Calculated properties

Calculations on GaB<sub>4</sub>N<sub>3</sub>P<sub>2</sub> (#160) with r2SCAN meta-GGA yield a volume of 9.3 A^3/atom. Calculations on C<sub>13</sub>H<sub>17</sub>I<sub>2</sub>N<sub>5</sub>O<sub>2</sub>Pt (#2) with r2SCAN+D3(BJ) yield a volume of 11.9 A^3/atom. Calculations on BaYMn<sub>4</sub>P<sub>4</sub> (#123) (pressurized to 3 GPa) with DFT-LDA (remark: doubtful) yield a volume of 15.1 A^3/atom. Calculations on paramelaconite (Cu<sub>4</sub>O<sub>3</sub>) (biaxially strained by -2.4% in the (110) plane) with CHGNet 0.3.0 (machine-learned potential) yield a volume of 12.2 A^3/atom. As measured, unstrained Cu4O3 (I41/amd) has a volume of 12.09 Å³/atom (diffraction).